{"formula": "triclinic LaYO4 (lanthanum yttrium oxide)", "sg": "P1, triclinic", "xc": "AM05", "conduction-band effective mass [m₀]": 0.71}
{"formula": "tetragonal ordered Ta0.5Nb1.5Se", "sg": "P4mm, tetragonal", "xc": "HSE06+D3(BJ)", "average volume per atom [Å^3/atom]": 17.1}
{"formula": "tetragonal ordered Ga0.5Al0.5N", "sg": "P4/mmm, tetragonal", "case": "at 3 GPa", "xc": "mBJ", "calculated E_g [eV]": 2.79}
{"formula": "hexagonal intermetallic ScTiRu", "sg": "P-62m, hexagonal", "xc": "HSE03", "average volume per atom [Å^3/atom]": 17.7}
{"formula": "ZnSiAs2", "sg": "R3m", "xc": "LDA", "remark": "without LO-TO splitting", "top zone-centre optical mode [cm⁻¹]": 437}
{"formula": "orthorhombic SrCu2O3 (strontium copper oxide)", "sg": "Pmmn, orthorhombic", "case": "-0.5% uniaxial strain along [001]", "xc": "PBEsol+DMFT", "calculated E_g [eV]": 1.05}
{"formula": "rhombohedral intermetallic Hf2NiSn3", "sg": "R-3m, rhombohedral", "xc": "rMS-RPBEl", "average volume per atom [Å^3/atom]": 19.8}
{"formula": "In3Ga2P4Sb", "sg": "Cm", "case": "+2.25% shear strain between [100] and [010]", "xc": "HSE06", "calculated smallest valence-to-conduction band gap at the same k-point [eV]": 1.166, "strain energy per atom [meV per atom]": 1.204, "shearing stress [GPa]": 0.682}
{"formula": "rhombohedral TiNb2Si2C5", "sg": "R3m, rhombohedral", "case": "on the lattice of HfNb2Si2C5", "xc": "r2SCAN+SOC", "average DOS within approximately ±0.2 eV of the Fermi level [states/eV per atom]": 0.376}
{"formula": "orthorhombic intermetallic TaPt2", "sg": "Cmcm, orthorhombic", "case": "-1.5% uniaxial strain along [100]", "xc": "r2SCAN", "average volume per atom [Å^3/atom]": 16.0, "measured": "unstrained TaPt2 (Cmcm): volume 15.90 Å³/atom (diffraction)"}
{"formula": "hexagonal TaP (tantalum phosphide)", "sg": "P-62m, hexagonal", "xc": "PBEsol", "ΔH_f [eV per atom]": -0.38}
{"formula": "tetragonal NaAgZnSiTe4", "sg": "I-4, tetragonal", "xc": "PBEsol", "average volume per atom [Å^3/atom]": 30.6}
{"formula": "rhombohedral Li4SrSb2 (lithium strontium antimonide)", "sg": "R-3m, rhombohedral", "xc": "LDA", "calculated smallest valence-to-conduction band gap at the same k-point [eV]": 1.454}
{"formula": "rhombohedral intermetallic VW4", "sg": "R-3m, rhombohedral", "xc": "r2SCAN-L", "average DOS within approximately ±0.2 eV of the Fermi level [states/eV per atom]": 0.413}
{"formula": "tetragonal Cu2InGaSe4 (copper indium gallium selenide)", "sg": "I-42m, tetragonal", "case": "on the lattice of Cu2InGaS4", "xc": "LMBJ", "calculated smallest valence-to-conduction band gap at the same k-point [eV]": 1.083}
{"formula": "pyrite-type MgO2", "case": "-1.5% biaxial strain in the (001) plane", "xc": "HISS", "remark": "without LO-TO splitting", "top zone-centre optical mode [cm⁻¹]": 1061}
{"formula": "monoclinic Re3Al2Si4 (rhenium aluminum silicide)", "sg": "C2, monoclinic", "xc": "r2SCAN", "mean distance d_avg of the 10 nearest atoms from the Re site [Å]": 2.615}
{"formula": "monoclinic Ir4Sb3AsTe4", "sg": "Cm, monoclinic", "xc": "r2SCAN", "B_0 [GPa]": 130}
{"formula": "monoclinic BiSb3S4Te2", "sg": "Cm, monoclinic", "case": "+1% uniaxial strain along [010]", "xc": "r2SCAN+D3(BJ)", "remark": "without LO-TO splitting", "top zone-centre optical mode [cm⁻¹]": 262}
{"formula": "hexagonal TiRuGe (titanium ruthenium germanide)", "sg": "P6_3/mmc, hexagonal", "xc": "r2SCAN", "ΔH_f [eV per atom]": -0.58}
{"formula": "Hf2TiN", "sg": "Immm", "xc": "PBEsol", "average DOS within approximately ±0.2 eV of the Fermi level [states/eV per atom]": 0.602, "avg. Fermi velocity v_F [10⁵ m/s]": 3.350, "VRH shear modulus G [GPa]": 85.09, "Young's modulus (Voigt–Reuss–Hill average) [GPa]": 217.9, "Poisson's ratio (Voigt–Reuss–Hill average)": 0.280, "longitudinal wave speed c_L in a polycrystal [km s⁻¹]": 5.046}
{"formula": "monoclinic P2S3", "sg": "P2_1/c, monoclinic", "case": "on the lattice of As2S3", "xc": "rVV10", "lowest optical-branch frequency at the BZ center (negative for an imaginary mode) [cm⁻¹]": 24.54}
{"formula": "cubic NaMoGa2F6 (sodium molybdenum gallium fluoride)", "sg": "Fm-3m, cubic", "xc": "HSE06", "crystal density [g/cm3]": 3.959, "average nearest-neighbor distance ⟨d_NN⟩ [Å]": 2.257, "length of lattice vector a [Å]": 8.549, "mean distance d_avg of the 12 nearest atoms from the Ga site [Å]": 3.024}
{"formula": "tetragonal Fr2BaCl4 (francium barium chloride)", "sg": "I4/mmm, tetragonal", "case": "on the lattice of Fr2PbCl4", "xc": "HSE06", "calculated smallest valence-to-conduction band gap at the same k-point [eV]": 5.780}
{"formula": "tetragonal SrNiSi (strontium nickel silicide)", "sg": "P4/nmm, tetragonal", "case": "+1% biaxial strain in the (001) plane", "xc": "r2SCAN", "remark": "without LO-TO splitting", "top zone-centre optical mode [cm⁻¹]": 352}
{"formula": "WC2", "sg": "R-3m", "case": "on the lattice of WB2", "xc": "BEEF-vdW", "average DOS within approximately ±0.2 eV of the Fermi level [states/eV per atom]": 0.401}
{"formula": "orthorhombic Cd2SnO4", "case": "+1.2% shear strain between [001] and [010]", "xc": "B1WC", "calculated smallest valence-to-conduction band gap at the same k-point [eV]": 1.872}
{"formula": "hexagonal MoP (molybdenum phosphide)", "sg": "P-6m2, hexagonal", "xc": "SCAN", "average DOS within approximately ±0.4 eV of the Fermi level [states/eV per atom]": 0.381}
{"formula": "tetragonal CuIn4AlSe8 (copper indium aluminum selenide)", "sg": "P-42m, tetragonal", "xc": "HSE06", "length of lattice vector a [Å]": 5.839, "lattice constant c [Å]": 11.38, "crystal density [g/cm3]": 5.059, "average nearest-neighbor distance ⟨d_NN⟩ [Å]": 2.469}
{"formula": "rhombohedral VRuCoSi3 (vanadium ruthenium cobalt silicide)", "sg": "R3m, rhombohedral", "case": "at 3 GPa", "xc": "HSE06", "average volume per atom [Å^3/atom]": 13.6}
{"formula": "rhombohedral Cs2AuF (cesium gold fluoride)", "sg": "R-3m, rhombohedral", "xc": "r2SCAN", "crystal density [g/cm3]": 5.623, "average nearest-neighbor distance ⟨d_NN⟩ [Å]": 3.188, "length of lattice vector a [Å]": 4.532, "lattice constant c [Å]": 24.00, "mean distance d_avg of the 3 nearest atoms from the Cs site [Å]": 3.068}
{"formula": "orthorhombic AgCNS", "sg": "Pnnm, orthorhombic", "case": "+1.5% biaxial strain in the (001) plane", "xc": "r2SCAN+D3(BJ)+SOC", "strain energy per atom [meV per atom]": 1.084, "average in-plane stress (tensile positive) [GPa]": 0.585}